DFT results

PBEsol predicts that ilmenite MnCoO$_3$ (+0.8% biaxial strain parallel to (0001)) (remark: not the ground state) has a lattice constant a of 4.889 Å, a lattice constant c of 13.61 Å, a density of 5.726 g/cm³, a mean distance to the nearest neighbour of 1.912 Å, a shortest distance from Mn to its first shell of neighbours of 1.896 Å and a longest distance from Mn to its first shell of neighbours of 1.933 Å. Experiment gives unstrained MnCoO3 (ilmenite, R-3) a = 4.933, c = 13.71 Å (298 K).
HSE06@PBE predicts that cubic AlLaO$_3$ (-0.75% biaxial strain parallel to (001)) has a calculated smallest direct gap of 5.240 eV. In the lab, unstrained AlLaO3 (R-3c) shows a band gap of 5.6 eV (single crystal, optical measurement).
PBEsol predicts that Fe2IrPd3Ni2 (space group Pmmm) has a calculated band gap of 0.00 eV.
PBEsol predicts that Ge$_2$Sb$_2$Te$_5$ (space group #8) (+3% biaxial strain parallel to (001)) has a mean in-plane stress, positive in tension of 2.678 GPa.
LAK gives Al4P3Sb (space group Cm) (+1.2% shear strain between [010] and [001]) (remark: doubtful) a mean electron mass of 0.36 m_e.
LDA gives the ruthenium palladium nickel germanide RuPdNi$_2$Ge$_4$ (space group #6) (+2.25% biaxial strain parallel to (100)) a density of states within about 0.2 eV of the Fermi level of 0.444 states/eV per atom.
vdW-DF-cx gives CdZnW2O8 (space group P2) (-3% biaxial strain in the (001) plane, other dimensions held) a calculated band gap of 2.87 eV.
PBEsol predicts that the tantalum niobium nitride Ta$_2$NbN$_3$ (space group #189) has a lattice constant a of 5.184 Å, a lattice constant c of 2.895 Å, a density of 12.25 g/cm³, a mean distance to the nearest neighbour of 2.082 Å, a shortest distance from N to its first shell of neighbours of 2.046 Å and a longest distance from N to its first shell of neighbours of 2.152 Å.
PBE predicts that LuTaO4 (space group P2/c) (-1.5% uniaxial strain along [100]) (remark: doubtful: this method may have relaxed the cell to another structure than the given one) has a volume of 12.6 Å³/atom. In the lab, unstrained LuTaO4 (P2/c) shows a volume of 11.92 Å³/atom (diffraction).
PBE predicts that CuCo intermetallic (space group #156) has a Drude plasma energy (along c) of 5.521 eV, a resistivity times mean free path, ρλ (mean over directions) of 8.164 10⁻¹⁶ Ω m², a resistivity times mean free path, ρλ (in the basal plane) of 7.029 10⁻¹⁶ Ω m² and a resistivity times mean free path, ρλ (along c) of 12.06 10⁻¹⁶ Ω m².
HSE06 gives the lutetium yttrium oxide LuYO$_3$ (space group #156) (+1% biaxial strain parallel to (0001)) a calculated smallest direct gap of 6.061 eV.
PBE+D3(BJ) gives ScTaSe2Te2 (space group P3m1, trigonal) (remark: doubtful: the k-mesh, or the interpolation on it, may be too coarse) a density of states within about 0.2 eV of the Fermi level of 0.652 states/eV per atom.
PBEsol gives ordered AlP$_{0.5}$As$_{0.5}$ (space group #160) (+1% [0001] uniaxial strain) a volume of 21.7 Å³/atom.
PBE predicts that SrCo2As2 (space group I4/mmm) has a density of states within about 0.2 eV of the Fermi level of 0.658 states/eV per atom, a spin polarisation near the Fermi level of 26.04 % and a largest spin moment on one atom of 0.507 μB.
r²SCAN predicts that IrNi3Si4 (space group Pm) has a lattice constant a of 5.194 Å, a lattice constant b of 3.357 Å, a lattice constant c of 5.784 Å, a density of 7.915 g/cm³, a mean distance to the nearest neighbour of 2.304 Å and a β of the conventional cell of 90.02 °.
HSE06@PBE gives SiCO$_4$ (space group #5) a calculated band gap of 8.23 eV.
revPBE gives the lead cadmium selenide PbCdSe$_2$ (space group #160) a mean electron mass of 0.25 m_e.
PBE predicts that L12-ordered PtFe$_3$ has a bulk modulus of 175 GPa.
PBEsol predicts that WTiSr$_2$BaO$_8$ (space group #160) has a calculated band gap of 3.46 eV.
r²SCAN gives the tantalum phosphide TaP (space group #186) a volume of 19.6 Å³/atom.
PBEsol gives In$_4$PAsSb$_2$ (space group #160) a volume of 30.6 Å³/atom.
EAM (force field) gives L10 PtCo (space group #123) a volume of 12.9 Å³/atom. Experiment gives it a volume of 13.34 Å³/atom (diffraction).
PBE gives Ag6BSi2 (space group P-62m) an energy of formation of 0.39 eV/atom.
PBEsol gives the potassium thallium aluminum fluoride KTlAl$_2$F$_8$ (space group #65) (+2% (001) biaxial strain, out-of-plane dimension fixed) a mean distance to the nearest neighbour of 1.992 Å, a shortest distance from K to its first shell of neighbours of 2.920 Å and a longest distance from K to its first shell of neighbours of 2.920 Å.